DFT results

When CoPRuS (space group Pmn2<sub>1</sub>) is calculated with r2SCAN meta-GGA, the density is 6.80 g/cm³, the energy above competing phases is 174 meV/atom, the cohesive energy is 4.77 eV/atom and the states at Fermi level is 0.08 per eV per atom.
When K<sub>6</sub>InP<sub>2</sub> (potassium indium phosphide) (space group I4/mcm) is calculated with r²SCAN+rVV10, the width of the hyperbolic range of photon energy is 0.00 eV, the chroma C* is 18, the lightness L* is 44, the redness a* is 14, the yellowness b* is 12 and the least plasma energy over polarisations is 1.61 eV.
We ran r²SCAN, from the Fermi surface on Pt<sub>3</sub>In<sub>2</sub>S<sub>2</sub> (platinum indium sulfide) (space group R-3m) and found that its mean plasma frequency is 1.74 eV.
We ran r2SCAN meta-GGA on Lu3GeS2 (space group C2/c) and found that its formation energy is -1.80 eV per atom.
We ran r²SCAN, intrinsic part, bands filled at 300 K on rocksalt LuTe and found that its spin Hall conductivity in r2SCAN is -176 ħ/e S/cm and its spin Hall conductivity in r2SCAN with the spin along its own flow is 0 ħ/e S/cm.
We ran r²SCAN+rVV10 on BKMgO<sub>3</sub> (space group P2<sub>1</sub>3) and found that its volume is 13.0 Å³ per atom. In experiments on it, the volume is 13.30 Å³/atom (295 K, diffraction).
When Cs6CdTl6Pb6 (space group R-3) (temperature: 300) is calculated with Boltzmann equation in the hybrid HSE06, the mean width of the phonons, as a share of their frequency, at 300 K by the Boltzmann equation in HSE06 is 14.28 %.
We ran r2SCAN meta-GGA on AgSn<sub>3</sub> intermetallic (space group Pmmm) and found that its magnetic moment is 0.00 μB per atom.
When CdCl2 (space group R-3m) is calculated with HSE06+D3, the computed least direct gap is 5.12 eV and the density is 4.16 g/cm³. As measured, it has a band gap of 6.4 eV (single crystal, near-normal-incidence reflectance) and a density of 4.05 g/cm³ (hexagonal).
We ran r2SCAN meta-GGA on HfTa<sub>3</sub>Nb<sub>4</sub> intermetallic (space group Im-3m) and found that its formation energy is 0.05 eV per atom.
We ran r²SCAN+rVV10 on ordered Mg<sub>0.5</sub>Hg<sub>0.5</sub>Te (space group R3m) and found that its formation energy is -0.58 eV per atom.
When corundum-type Co<sub>4</sub>Nb<sub>2</sub>O<sub>9</sub> (temperature: 300) is calculated with Boltzmann equation in the hybrid HSE06, the mean width of the phonons, as a share of their frequency, at 300 K by the Boltzmann equation in HSE06 is 3.59 % and the share of the lattice thermal conductivity that is tunnelling between modes at 300 K by the Boltzmann equation in HSE06 is 18.56 %.
We ran r2SCAN meta-GGA on antifluorite GeMg<sub>2</sub> (temperature: 300) and found that its lattice thermal conductivity along c at 300 K by the Boltzmann equation in r2SCAN is 10.22 W/(m K). Experimentally, GeMg2 (Fm-3m) has a thermal conductivity of 6.6 W/(m K) (antifluorite, lattice part).
We ran r²SCAN+rVV10 on CdSeS (space group P213) and found that its density is 5.46 g/cm³, its energy above competing phases is 51 meV/atom and its cohesive energy is 2.84 eV/atom.
When CsGe<sub>2</sub>Si<sub>2</sub>Te<sub>4</sub>Ti<sub>4</sub> (space group C222) is calculated with the Boltzmann equation for a metal (r²SCAN, scaled by Ziman's formula, with PBEsol's spin-orbit correction), the phonon-limited resistivity at 77 K by Ziman's formula in r2SCAN, with any correction for spin-orbit coupling is 3.12 μΩ cm.
We ran PBE0 on Er<sub>4</sub>O<sub>24</sub>RbTa<sub>2</sub>TlW<sub>4</sub> (space group C2) (remark: 4f levels left out) and found that its computed least direct gap is 5.27 eV.